{"formula": "ZrTe5", "sg": "Cmcm", "xc": "rev-vdW-DF2", "magnetic moment [μB/atom]": 0.00}
{"formula": "MgZr₈", "sg": "Cmcm, #63", "case": "(061) slab", "xc": "PBEsol", "work function [eV]": 3.90}
{"formula": "Mg₇Sb₁₀O₁₈Br₈", "sg": "P1̄, #2", "case": "scheme: MBD-FI, parts: layers", "xc": "HSE06+TS (on r²SCAN+U+rVV10's structures)", "exfoliation energy in HSE06+TS [meV/Å²]": 17.9}
{"formula": "Pd8Ga2Te", "sg": "P4/mmm", "case": "(101) surface", "xc": "r2SCAN", "work function [eV]": 4.52}
{"formula": "Rb₂LiPO₄", "sg": "Cmc2₁, #36", "xc": "G0W0@r²SCAN", "calculated excess of the least direct gap over the band gap by G0W0, before the exciton [eV]": 0.04}
{"formula": "Pt₇Cd", "sg": "Fm3̄m, #225", "xc": "r2SCAN", "formation energy [eV/atom]": -0.14}
{"formula": "K₂(BF₄)F₂", "sg": "Cm, #8", "xc": "r²SCAN+rVV10", "density [g/cm³]": 2.67, "energy above competing phases [meV/atom]": 41, "cohesive energy [eV/atom]": 4.34}
{"formula": "trirutile-type NiSb₂O₆", "xc": "r²SCAN+U+rVV10", "calculated band gap [eV]": 1.96, "expt.": "NiSb2O6 (tetragonal trirutile, P42/mnm): band gap 3.2 eV (powder, nanostructure, UV-vis absorption)"}
{"formula": "Mg₃NiRh₂", "sg": "Cmmm, #65", "xc": "r2SCAN", "remark": "the magnetic order is undecided", "magnetic moment [μB/atom]": 0.00}
{"formula": "SrY₂Si₃O₁₀", "sg": "P1̄, #2", "case": "(100) slab, atoms: as cut", "xc": "band alignment in G0W0 (on r²SCAN's bands)", "ionisation energy by G0W0 [eV]": 10.97, "electron affinity by G0W0 [eV]": 2.92}
{"formula": "Ti30V6C36O", "sg": "Cm", "case": "no spin", "xc": "r2SCAN", "density [g/cm³]": 5.05, "cohesive energy [eV/atom]": 7.02, "states at Fermi level [per eV per atom]": 0.26}
{"formula": "Zr₄GaN₂", "sg": "Cmcm, #63", "case": "compare: mixture", "xc": "LDA", "volume in LDA [Å³ per atom]": 14.95, "formation energy in LDA [eV per atom]": -1.485}
{"formula": "Zr₂CN", "sg": "R3̄m, #166", "case": "(101̄4) slab", "xc": "r²SCAN+rVV10", "work function [eV]": 2.83}
{"formula": "Y₂C₂Te", "sg": "C2/c, #15", "case": "(311̄) slab", "xc": "r²SCAN+rVV10", "surface energy [J/m2]": 0.77}
{"formula": "Dy₃U₂Ru₄", "sg": "C2/m, #12", "xc": "r2SCAN", "remark": "4f moments left out", "largest atomic moment [μB]": 1.05, "magnetisation [T]": 0.00, "size of the spin polarisation at Fermi level [%]": 0.00, "lead of parallel spins over the best other order [meV per magnetic atom]": -11}
{"formula": "In₂BiSe", "sg": "P3̄m1, #164", "case": "(101̄2) slab", "xc": "r²SCAN+rVV10", "surface energy [J/m2]": 0.47}